Crystal & Space group & System & Method & Mean atomic volume [A^3/atom] & measured \\
\hline
orthorhombic TiCl2F & Immm, No. 71 & - & r2SCAN & 21 & - \\
trigonal Ra2BaCl6 & P-3m1, No. 164 & - & r2SCAN+rVV10 & 34 & - \\
hexagonal RbMo3S3 & P63/m, No. 176 & - & r2SCAN & 23 & - \\
monoclinic RbFe(O2)(S2O6) & P2/m, No. 10 & - & r2SCAN+U & 15 & - \\
orthorhombic La4O4Se3 & Amm2, No. 38 & - & r2SCAN+rVV10 & 21 & volume = 21.19 Å³/atom (diffraction) \\
monoclinic EuNiGe & P21/c, No. 14 & - & r2SCAN & 20 & - \\
TiMn2Co4Si & P4/mmm & - & r2SCAN & 12 & - \\
tetragonal PbCu2O4 & I41/a, No. 88 & - & PBE & 12 & - \\
tetragonal LiFeO2 & I-42d, No. 122 & - & PBE & 11 & - \\
hexagonal RbSrCoH6 & P63mc, No. 186 & - & PBE & 12 & - \\
orthorhombic BaSiH2 & Pnma, No. 62 & - & r2SCAN & 19 & - \\
tetragonal BeThN2 & I-42d, No. 122 & spin-restricted & PBE & 12 & - \\
Ca3AlN3 & C2/m & - & r2SCAN & 14 & - \\
hexagonal EuTe & P63/mmc, No. 194 & - & r2SCAN+rVV10 & 43 & EuTe (Fm-3m): volume = 35.68 Å³/atom (diffraction) \\
CePt2Sn2 & P4/nmm & - & r2SCAN & 23 & volume = 21.79 Å³/atom (diffraction) \\
TiVH4 & P4/mmm & no spin & r2SCAN & 7 & - \\
cubic EuGeO3 & Pm-3m, No. 221 & - & r2SCAN & 11 & - \\
tetragonal NaSiBO4 & I-4, No. 82 & spin-restricted & r2SCAN & 11 & NaSiBO4 (P63): volume = 10.25 Å³/atom (diffraction) \\
tetragonal Rb2CoF5 & P4/mmm, No. 123 & - & r2SCAN+U & 19 & - \\
Sr2FeO3F & P4/nmm & - & r2SCAN & 14 & volume = 13.95 Å³/atom (diffraction) \\
monoclinic LiMoCl4 & P2/c, No. 13 & - & r2SCAN+rVV10 & 22 & - \\
tetragonal Tl2CuF4 & I4/mmm, No. 139 & - & r2SCAN+rVV10 & 16 & - \\
NiVO(OH)4·H2O & P1 & - & PBEsol & 7 & - \\
orthorhombic Th5Pt2In4 & Pbam, No. 55 & - & PBEsol & 26 & - \\
tetragonal AgCuAl2Te4 & I-4, No. 82 & - & r2SCAN+rVV10 & 29 & - \\
orthorhombic CoNS & Pca21, No. 29 & - & r2SCAN & 10 & - \\
CeCuOSe & P4/nmm & - & PBE & 18 & - \\
orthorhombic LaAsS & Pnma, No. 62 & - & r2SCAN & 24 & - \\
LaSiI & P-3m1 & - & optB86b-vdW & 30 & - \\
tetragonal LaRhGe3 & I4mm, No. 107 & - & r2SCAN & 20 & - \\
hexagonal NdNiSb & P63/mmc, No. 194 & - & PBE & 23 & - \\
NaOsMoO6 & P3 & - & r2SCAN+U & 13 & - \\